First-principles data

[HSE06] rock-salt lithium bromide [Fm-3m, No. 225], single point on the r2SCAN geometry (remark: on the structure from r²SCAN, of the electrons alone, at long wavelengths): refractive index n = 1.80, n_max − n_min = 0.000 [expt.: refractive index = 1.784 (at 589.3 nm)]
[r2SCAN with independent particles and r2SCAN's gap, at 589 nm] wurtzite BeO [P63mc], on the r2SCAN structure: refractive index n = 1.72, n_max − n_min = 0.0150 [expt.: refractive index = 1.72 (hexagonal, at 589 nm), size of the birefringence = 0.015 (bromellite, at 589 nm)]
[r2SCAN with independent particles and HSE06's gap, at 589 nm] MgO [Fm-3m], on the r2SCAN structure: refractive index n = 1.70, n_max − n_min = 0.000 [expt.: refractive index = 1.735 (at 589 nm)]
[PBE0] bismuth oxyselenide [I4/mmm, No. 139] (remark: of the electrons alone, at long wavelengths): refractive index n = 3.19, n_max − n_min = 0.370
[PBEsol] samarium scandate [Pnma, No. 62] (remark: of the electrons alone, at long wavelengths): refractive index n = 2.21, n_max − n_min = 0.0636 [expt.: SmScO3 (Pnma): refractive index = 2.07 (film, ellipsometry at 400 nm)]
[r2SCAN] wurtzite AlN [P63mc], on the r2SCAN+rVV10 structure (remark: of the electrons alone, at long wavelengths): refractive index n = 2.05, n_max − n_min = 0.0467 [expt.: refractive index = 2.15 (wurtzite, 300 K, infrared)]
[r2SCAN] rock-salt potassium chloride [Fm-3m, No. 225], r2SCAN-D4 optimized structure (remark: of the electrons alone, at long wavelengths): refractive index n = 1.50, n_max − n_min = 0.000 [expt.: refractive index = 1.49 (at 1064 nm)]
[HSE06+D3] mullite-type BiMn2O5 (remark: of the electrons alone, at long wavelengths): refractive index n = 2.49, n_max − n_min = 0.260
[r2SCAN with independent particles and HSE06's gap, at long wavelengths] yttrium orthovanadate [I41/amd, No. 141], single point on the r2SCAN geometry: refractive index n = 2.03, n_max − n_min = 0.168 [expt.: refractive index = 1.97 (at 800 nm), size of the birefringence = 0.23 (tetragonal, single crystal, at 589 nm)]
[r2SCAN with independent particles and HSE06's gap, at long wavelengths] iron pyrite (FeS2), single point on the r2SCAN geometry: refractive index n = 3.44, n_max − n_min = 0.000 [expt.: refractive index = 3.07]
[r2SCAN] 2H-molybdenum diselenide [P63/mmc, No. 194] (remark: of the electrons alone, at long wavelengths): refractive index n = 3.48, n_max − n_min = 1.56 [expt.: refractive index = 4.22, size of the birefringence = 1.44 (layered, uniaxial, at 1550 nm, optically negative, spectroscopic ellipsometry)]
[r2SCAN] high-temperature monoclinic Bi2MoO6, geometry optimized at the r²SCAN+rVV10 level (remark: of the electrons alone, at long wavelengths): refractive index n = 2.29, n_max − n_min = 0.0306
[r2SCAN+U+rVV10 with independent particles and HSE06's gap, at long wavelengths] CdCl2-type cobalt chloride, geometry from r2SCAN+U with rVV10 dispersion: refractive index n = 1.88, n_max − n_min = 0.0650 [expt.: refractive index = 1.51 (at 630 nm)]
[BLYP] rock-salt rubidium iodide (remark: of the electrons alone, at long wavelengths): refractive index n = 1.61, n_max − n_min = 0.000 [expt.: refractive index = 1.68 (at 580 nm)]
[revPBE+D3] NaBa4Sb3O12 [Im-3m, No. 229] (remark: of the electrons alone, at long wavelengths): refractive index n = 2.09, n_max − n_min = 0.000
[r2SCAN+U+rVV10 with independent particles and r2SCAN+U+rVV10's gap, at long wavelengths] CdCl2-type ferrous chloride, geometry from r2SCAN+U with rVV10 dispersion: refractive index n = 1.92, n_max − n_min = 0.0899 [expt.: refractive index = 1.567 (lawrencite, at 589 nm)]